* Pb2SeSO6 in Pm, -2% biaxial strain in the (010) plane: GGA-PBEsol average volume per atom 15 Å³/atom
* 4H-Ge in P63/mmc, +1.5% biaxial strain in the (0001) plane: r²SCAN average volume per atom 23 Å³/atom [observed: unstrained Ge (Fd-3m): volume = 22.64 Å³/atom (298 K, diffraction)]
* MgCd3Zn3O7 in Cm, -0.8% uniaxial strain along [001]: MACE-MPA-0 (machine-learned potential) average volume per atom 14 Å³/atom
* CdZn2S3 in P3m1, -2.4% biaxial strain in the (0001) plane: DFT-LDA average volume per atom 20 Å³/atom
* ordered Si0.5Ge0.5 in R-3m: SevenNet-l3i5 (machine-learned potential) average volume per atom 22 Å³/atom
* Zr2PtNiSi4 in Pm: PET-OMat-S (machine-learned potential) average volume per atom 15 Å³/atom
* rock-salt TlBr, -1.2% uniaxial strain along [001]: GGA-PBE average volume per atom 38 Å³/atom [observed: unstrained TlBr (Pm-3m): volume = 31.52 Å³/atom (diffraction)]
* Ba3SrTe4 in Pm-3m, -1% uniaxial strain along [110]: GGA-PBEsol average volume per atom 40 Å³/atom
* Co3Pd2 in I4/mmm, spins alternating (100) planes: GGA-PBEsol average volume per atom 12 Å³/atom
* BaCaTi2O6 in P4/mmm: GGA-PBEsol average volume per atom 12 Å³/atom
* ScTl3C3 in P6_3/mmc: PET-OMat-S (machine-learned potential) average volume per atom 17 Å³/atom
* MnFe2Ni3 in Pmma: GGA-PBE average volume per atom 11 Å³/atom
* RuAl2 in I4/mmm, at 20 GPa: TPSS average volume per atom 13 Å³/atom
* RuCoAl2 in P4/mmm, -1% uniaxial strain along [110]: PET-OMat-S (machine-learned potential) average volume per atom 13 Å³/atom
* HfZr2O6 in Immm: PET-OMAD-S (machine-learned potential) average volume per atom 11 Å³/atom
* ordered In0.75Ga0.25Te in P3m1: PBE+D3(BJ) average volume per atom 34 Å³/atom
* elpasolite Cs2LiLaCl6 in Fm-3m, at 1.5 GPa: r2SCAN+SOC average volume per atom 29 Å³/atom
* HfTiO4 in Pmmm: PET-OMat-S (machine-learned potential) average volume per atom 12 Å³/atom
* IrCuAl in F-43m: DFT-LDA average volume per atom 15 Å³/atom
* Li2TaNbO6 in R3, at 3 GPa: GGA-PBEsol average volume per atom 10 Å³/atom
* CSi7 in P3m1: r²SCAN average volume per atom 18 Å³/atom
* H4PF in P6_3mc: GGA-PBEsol average volume per atom 22 Å³/atom
* B1 CdTe: GGA-PBE average volume per atom 29 Å³/atom [observed: CdTe (F-43m): volume = 34.01 Å³/atom (diffraction)]
* InB2N2Sb in Cm, at 6 GPa: GGA-PBEsol average volume per atom 14 Å³/atom
* KCaZrTaO6 in F-43m: SevenNet-l3i5 (machine-learned potential) average volume per atom 14 Å³/atom
* LaAgOS in P4/nmm: MACE-MPA-0 (machine-learned potential) average volume per atom 19 Å³/atom [observed: volume = 18.74 Å³/atom (diffraction)]
* ordered Ba0.5Sr0.5Pd2Sb2 in C2/m: GGA-PBE average volume per atom 25 Å³/atom
* WReS4 in P-6m2: rev-vdW-DF2 average volume per atom 18 Å³/atom
* Hf2ZrSe5Te in Cm: optB88-vdW average volume per atom 27 Å³/atom
* Ir2CoPtAl4 in Cmmm: GGA-PBEsol average volume per atom 13 Å³/atom
* YRu2P2 in I4/mmm: PET-OMAD-S (machine-learned potential) average volume per atom 15 Å³/atom
* Ga3AsSb2 in P3m1: GGA-PBEsol average volume per atom 27 Å³/atom